Computed values

| Compound | Symmetry | Method | Result | expt. |
|---|---|---|---|---|
| AgAuSr2 | P21/m | r2SCAN meta-GGA | DOS at the Fermi level (SOC included) 0.62 per eV per atom | - |
| Ba3Sr2Sb3 | P63/mcm | r2SCAN+rVV10 | average net Bader charge per Ba atom 1.13 e; average net Bader charge per Sr atom 1.36 e; average net Bader charge per Sb atom -1.94 e | - |
| MgHf2ZrN | P4/mmm | r2SCAN meta-GGA | imaginary part of the interband dielectric function at 0.5 eV 16; imaginary part of the interband dielectric function at 0.75 eV 22; imaginary part of the interband dielectric function at 1 eV 30; imaginary part of the interband dielectric function at 1.25 eV 24; imaginary part of the interband dielectric function at 1.5 eV 20; imaginary part of the interband dielectric function at 2 eV 18 | - |
| PtRh3Ru2 | Cmcm | r2SCAN meta-GGA | spectral extent of optical hyperbolicity 0.00 eV; average interband ε₂ between 800 and 2500 nm 113 | - |
| SbTb | Fm-3m | r2SCAN+rVV10 | real part of the relative permittivity at 633 nm 7.9; ε″(633 nm) 12 | - |
| Br6Cs2MnPb | P-3m1 | r2SCAN+U+rVV10 | enthalpy of formation -1.53 eV per atom | - |
| AlSe | C2/m | r2SCAN+rVV10 shifted to the HSE06 gap | refractive index (589 nm, nearly ⊥ ab plane) 2.47; refractive index at 589 nm for light polarized along b 2.59; refractive index at 589 nm in a direction 3° from the a axis 2.62 | - |
| La2PPd4Si3 | P4mm | r2SCAN meta-GGA | average interband ε₂ between 800 and 2500 nm 24 | - |
| MgN6Ti5 | C2/m | r2SCAN meta-GGA | compression modulus 275 GPa | - |
| AlCdPoSb | R3m | r2SCAN+rVV10 shifted to the HSE06 gap | calculated onset–gap separation (E_onset − E_gap) 0.14 eV; direct absorption edge (α = 10 μm⁻¹) 2.26 eV; coefficient of direct absorption for 589 nm light 7.4 per μm; ideal PCE at 0.5 μm absorber thickness (direct transitions only) 25.7 % | - |
| Al2Ir3La | P6/mmm | r2SCAN meta-GGA | number of electrons in occupied 5d states per La atom 2.1; lanthanum 5d band centre (filled states only, Fermi level at zero) -2.70 eV; number of electrons in occupied 4f states per La atom 0.2; lanthanum 4f band centre (filled states only, Fermi level at zero) -1.94 eV; number of electrons in occupied 5d states per Ir atom 8.1; iridium 5d band centre (filled states only, Fermi level at zero) -2.70 eV | - |
| Ag4Ga5In2 | Immm | r2SCAN meta-GGA | real part of the relative permittivity at 633 nm -30; ε″(633 nm) 25 | - |
| La5Si2 | C2/c | r2SCAN meta-GGA | bulk modulus B 28.6 GPa | - |
| FeIr5 | Cmmm | r2SCAN meta-GGA | average Bader volume per Fe atom 9.1 Å3; average Bader volume per Ir atom 14.9 Å3 | - |
| Sc2SnZr | P4/mmm | r2SCAN meta-GGA | imaginary part of the interband dielectric function at 0.5 eV 61; imaginary part of the interband dielectric function at 0.75 eV 45; imaginary part of the interband dielectric function at 1 eV 33; imaginary part of the interband dielectric function at 1.25 eV 22; imaginary part of the interband dielectric function at 1.5 eV 18; imaginary part of the interband dielectric function at 2 eV 11 | - |
| CoO6RuSr3 | C2/c | r2SCAN+U | max. atomic-sphere spin moment ms 2.60 Bohr magnetons; ΔE (lowest non-altermagnetic order minus lowest altermagnetic order) -11 meV per magnetic atom | - |
| Mo3O12Y2 | P-421m | r2SCAN+SOC | spin-splitting energy ΔE (VB) 11 meV; spin splitting of the conduction band 0.00 meV | - |
| As2Ni2Sr | P4/nmm | r2SCAN meta-GGA | calculated band gap Eg 0.00 eV | As2Ni2Sr (I4/mmm): band gap = 0 eV (a metal, no gap) |
| HfNa3Pu2Se6 | C2/m | r2SCAN+rVV10 | DOS at the Fermi level (SOC included) 0.52 per eV per atom | - |
| La2YIr9 | R-3m | r2SCAN meta-GGA | Drude plasma energy ħΩ_p 2.96 eV; Fermi-surface rms average of vF 2.81 ×10⁵ m/s; interconnect figure of merit ρλ 17.0 ×10⁻¹⁶ Ω m²; minimum plasma frequency 2.88 eV; ωp,max 3.12 eV; product of resistivity and electron mean free path along the most favourable axis 16.5 ×10⁻¹⁶ Ω m² | - |
| CF3ORb | P21/c | r2SCAN meta-GGA | mean atomic volume 15.5 Å^3/atom | - |
| MgO9Ru2Sr3 | P21/c | r2SCAN meta-GGA | max. atomic-sphere spin moment ms 1.41 Bohr magnetons; ΔE (lowest non-altermagnetic order minus lowest altermagnetic order) -14 meV per magnetic atom | - |
| α-Mg2O7P2 | P21/c | r2SCAN meta-GGA | ratio of bulk to shear moduli (K/G) 1.75; longitudinal sound velocity 8.23 km/s; speed of sound (transverse waves) 4.68 km/s; average sound velocity 5.20 km/s; Debye characteristic temperature 699 K; κL,min 2.0 W m⁻¹ K⁻¹ | - |
| F7KTl2 | Cmmm | r2SCAN meta-GGA | energy offset between the first and second valence bands 0.01 eV | - |
| N6Sc3YZr2 | C2/m | r2SCAN meta-GGA | enthalpy of formation -2.07 eV per atom | - |
| Li3PPt2 | I41/amd | r2SCAN meta-GGA | imaginary part of the interband dielectric function at 0.5 eV 39; imaginary part of the interband dielectric function at 0.75 eV 38; imaginary part of the interband dielectric function at 1 eV 27; imaginary part of the interband dielectric function at 1.25 eV 23; imaginary part of the interband dielectric function at 1.5 eV 17; imaginary part of the interband dielectric function at 2 eV 21 | - |
| La2BC2 | I4/mmm | r2SCAN meta-GGA | enthalpy of formation -0.43 eV per atom | - |
| Y2Zr2N3 | C2/m | r2SCAN meta-GGA | average net Bader charge per Y atom 1.70 e; average net Bader charge per Zr atom 1.28 e; average net Bader charge per N atom -1.99 e | - |
| Al3TaTi4 | P4/mmm | r2SCAN meta-GGA | Drude plasma energy ħΩ_p 2.52 eV; Fermi-surface rms average of vF 2.52 ×10⁵ m/s; interconnect figure of merit ρλ 20.4 ×10⁻¹⁶ Ω m²; minimum plasma frequency 1.65 eV; ωp,max 2.86 eV; product of resistivity and electron mean free path along the most favourable axis 16.0 ×10⁻¹⁶ Ω m² | - |
| Zr3Te2 | I4/mmm | HSE06 hybrid DFT | calculated band gap with SOC 0.00 eV | - |
| Cl6Na2PbSr | R3 | r2SCAN+rVV10 | calculated minimum direct energy gap 4.67 eV; calculated band gap with SOC 4.01 eV | - |
| I12La6NaOs | R-3 | HSE06 hybrid DFT | calculated band gap Eg 1.15 eV | - |